Task: estimate the DFT-PBE result for NiFe [Pm$\bar{3}$m].
Answer: atomic volume 11.6 Å^3/atom
In experiments on NiFe (P4/mmm), the volume is 11.49 Å³/atom (diffraction).

Q: What does DFT-PBEsol give for MoNb$_3$O$_8$ [Cmmm] (remark: doubtful)?
A: The atomic volume is 11.5 Å^3/atom.

Task: estimate the Tersoff (force field) result for Ge$_7$Si [Pmm2] (-1.5% biaxial strain parallel to (100)).
Answer: atomic volume 21.8 Å^3/atom

Q: What does SevenNet-0 (machine-learned potential) give for α-GeTe [R3m]?
A: The atomic volume is 28.4 Å^3/atom.
In experiments on GeTe (Fm-3m), the volume is 27.16 Å³/atom (diffraction).

Q: What does DFT-PBE give for TiNbRu2 [Pmma]?
A: The atomic volume is 15.3 Å^3/atom.

Q: What does DFT-PBE give for Sn3SiC4 [P-43m] (+0.75% biaxial strain in the (001) plane)?
A: The atomic volume is 14.8 Å^3/atom.

Q: What does SevenNet-l3i5+D3(BJ) (machine-learned potential) give for SnMgO$_2$ [Imma] (+1.5% [010] uniaxial strain)?
A: The atomic volume is 16.8 Å^3/atom.

Task: estimate the DFT-r2SCAN result for B2 RuTi (-1.2% [110] uniaxial strain).
Answer: atomic volume 14.4 Å^3/atom
Measurements on unstrained RuTi (Pm-3m) find a volume of 14.47 Å³/atom (diffraction).

Task: estimate the DFT-PBEsol result for MgTe [P6$_3$mc].
Answer: atomic volume 33.3 Å^3/atom

Q: What does DFT-PBEsol give for hcp Cu?
A: The atomic volume is 11.4 Å^3/atom.
Measurements on Cu (Fm-3m) find a volume of 11.79 Å³/atom (293 K, diffraction).

Q: What does r2SCAN+rVV10 give for SnCdS$_2$ [R3m]?
A: The atomic volume is 27.1 Å^3/atom.

Q: What does LDA+U give for CrMgK$_2$F$_6$ [I4/mmm] (at a pressure of 10 GPa)?
A: The atomic volume is 11.7 Å^3/atom.

Q: What does PET-MAD-S 1.6 (machine-learned potential) give for Sn$_3$TiO$_8$ [Immm]?
A: The atomic volume is 11.7 Å^3/atom.

Task: estimate the PET-OMAD-S (machine-learned potential) result for Ge$_2$Bi$_2$Te$_5$ [Cm] (-2% biaxial strain parallel to (010)).
Answer: atomic volume 30.1 Å^3/atom

Q: What does PET-OMat-S (machine-learned potential) give for Cu$_3$Li$_3$PAs [P3m1] (+1% [1$\bar{1}$00] uniaxial strain)?
A: The atomic volume is 13.8 Å^3/atom.

Q: What does DFT-PBE give for MoNbTa$_4$C$_2$N$_4$ [P3m1]?
A: The atomic volume is 11.0 Å^3/atom.

Task: estimate the DFT (LDA) result for Mo$_3$TiN$_2$ [Imm2] (+1% biaxial strain parallel to (001)).
Answer: atomic volume 11.7 Å^3/atom

Q: What does DFT-PBE give for V$_2$CdO$_6$ [Fm$\bar{3}$m] (at a pressure of 15 GPa)?
A: The atomic volume is 10.9 Å^3/atom.
Experimentally, V2CdO6 (C2/m) at ambient pressure has a volume of 12.01 Å³/atom (diffraction).

Q: What does SevenNet-0 (machine-learned potential) give for Nb$_2$CN [R$\bar{3}$m]?
A: The atomic volume is 11.3 Å^3/atom.

Task: estimate the PBE+D3(BJ) result for PtZrS$_4$ [P2/m] (+2.4% [010] uniaxial strain).
Answer: atomic volume 19.8 Å^3/atom

Q: What does DFT-PBE give for Ni$_8$GeSi$_3$ [Pm] (-3.6% [001] uniaxial strain)?
A: The atomic volume is 11.2 Å^3/atom.

Q: What does DFT-r2SCAN give for SnSi$_5$Ge$_6$ [P3m1] (-1.5% biaxial strain parallel to (0001))?
A: The atomic volume is 22.0 Å^3/atom.

Q: What does DFT-PBEsol give for Ga$_2$InMn$_9$ [P$\bar{6}$2m] (-1% biaxial strain parallel to (0001)) (remark: doubtful)?
A: The atomic volume is 11.7 Å^3/atom.

Task: estimate the DFT (LDA) result for SiSn [Pmma].
Answer: atomic volume 25.6 Å^3/atom